Simulation summary

crystal & space group & system & functional & remark & result & experiment \\
\hline
Ca4Ti3O10 & I4/mmm, no. 139 & external pressure of 10 GPa & PBEsol & - & hole mass (harmonic mean over directions) 1.216 m_e & - \\
Pd2CuIn & P4/mmm, no. 123 & (110) plane strained biaxially by +2% & PBEsol & - & density of states within about 0.2 eV of the Fermi level 0.222 states/eV per atom; mean Fermi velocity 5.855 10⁵ m/s; energy relative to the unstrained cell 9.570 meV/atom; mean in-plane stress, positive in tension 4.960 GPa & - \\
Bi2O3 (bismuth trioxide) & P31c, no. 159 & (0001) plane strained biaxially by -1.2% & PBEsol & - & volume 15.0 Å³/atom & unstrained Bi2O3 (P-421c): volume = 16.91 Å³/atom (diffraction) \\
Rh2Cu7 & P-31m, no. 162 & - & mBEEF & doubtful: it includes the strain energy of another functional's geometry & formation energy 0.01 eV/atom & - \\
Li2HgGeS3Se & Cc, no. 9 & - & HSE06 & - & energy relative to the Cm order 8.548 meV/atom & - \\
GaAl3P3Bi & R3m & - & TPSS & doubtful: the gap is so narrow that the bands may be inverted & hole mass (harmonic mean over directions) 0.242 m_e & - \\
C6H15Cl3CuN2O & Pna21, no. 33 & external pressure of 1.5 GPa & optB88-vdW+U & - & net magnetic moment 0.04 μB/atom & - \\
In3Ga4Sb4As3 & R3m, no. 160 & (0001) plane strained biaxially by +3.6% & SG4 & - & volume 29.8 Å³/atom & - \\